Mg2CdZn2Se5 (I-4m2), +1.2% uniaxial strain along [100] | hybrid DFT (HSE06) | V/N 25.6 Å³ per atom
ZnBr2 (P-3m1) | rev-vdW-DF2 | V/N 25.3 Å³ per atom; vs experimental value: ZnBr2 (I41/acd): volume = 29.42 Å³/atom (diffraction)